Computed values

- Be4Zn4S7Se (P3m1): r2SCAN-L (remark: doubtful: it includes the strain energy of another functional's geometry) formation energy from the elements -0.98 eV per atom
- Ca3GeS4 (Pmm2): PBEsol formation energy from the elements -1.73 eV per atom
- SrNb2O6 (#12): HSE06 formation energy from the elements -2.96 eV per atom
- Ti3RhMnCo (#139): HSE06 (remark: doubtful) formation energy from the elements -0.41 eV per atom
- NiSiGe (#216): PBEsol formation energy from the elements -0.30 eV per atom
- MgZnGeO4 (#36): LDA (remark: doubtful: it includes the strain energy of another functional's geometry) formation energy from the elements -2.22 eV per atom
- CuSiTe3 (#148): rVV10 formation energy from the elements 0.05 eV per atom
- LaYAuZn (#99): r2SCAN formation energy from the elements -0.63 eV per atom
- YPd3Ga4 (#123): PET-OMat-S (machine-learned potential) formation energy from the elements -0.61 eV per atom
- Ba6MoWO12 (R-3): mBEEF formation energy from the elements -2.87 eV per atom
- Zr2TaNbGe2 (#71): LDA formation energy from the elements -0.74 eV per atom
- In7NP3As3 (#160): PET-OMat-S+D3(BJ) (machine-learned potential) formation energy from the elements -0.07 eV per atom
- SrCu2 (#227): LDA formation energy from the elements 0.10 eV per atom
- ScNi2Si2 (#139): SCAN formation energy from the elements -0.83 eV per atom
- Au4AgSn3 (Pmm2): PBEsol formation energy from the elements -0.12 eV per atom
- Na2InGaS4 (#82): LDA formation energy from the elements -0.99 eV per atom
- BaSrCa2Si2 (#31): TPSS (remark: doubtful: it includes the strain energy of another functional's geometry) formation energy from the elements -0.48 eV per atom
- Ti2Cu3Ga (#166): HSE06 (remark: doubtful: it includes the strain energy of another functional's geometry) formation energy from the elements -0.23 eV per atom
- Cu2ZnGeS2Se2 (#42): rev-vdW-DF2 (remark: doubtful: it includes the strain energy of another functional's geometry) formation energy from the elements -0.43 eV per atom
- ordered In0.5Al0.5Sb (#156): PET-OMAD-S (machine-learned potential) formation energy from the elements -0.08 eV per atom
- ZrGe2O6 (#162): LDA formation energy from the elements -2.59 eV per atom
- In2Ga2SbAs3 (#160): r2SCAN+D4 formation energy from the elements -0.33 eV per atom
- Mg2TiO4 (#74): SevenNet-l3i5 (machine-learned potential) formation energy from the elements -2.87 eV per atom; vs measured: Mg2TiO4 (alloy, Fd-3m): formation enthalpy -2163 kJ/mol (298 K, quoted from thermochemical tables)
- MgAgSn (#194): r2SCAN+SOC formation energy from the elements -0.03 eV per atom
- ScIn2S4Br (C2/m): PET-MAD-S 1.6 (machine-learned potential) formation energy from the elements -1.10 eV per atom
- Al4NAs2P (#160): HSE06 formation energy from the elements -0.55 eV per atom
- Cs2KIrH6 (#225): MACE-MPA-0 (machine-learned potential) formation energy from the elements -0.39 eV per atom
- Sc2NiAg (P4/mmm): SOGGA formation energy from the elements -0.37 eV per atom
- NaBrF2 (#194): HSE06 formation energy from the elements -1.73 eV per atom
- Ca3Al2O6 (#139): vdW-DF2 formation energy from the elements -3.39 eV per atom; vs measured: Ca3Al2O6 (Pa-3): formation enthalpy -3587.8 kJ/mol (298.15 K)
- Ag2SnCl6 (#148): r2SCAN formation energy from the elements -0.94 eV per atom
- LiHfRhGe (F-43m): MS1 formation energy from the elements -0.81 eV per atom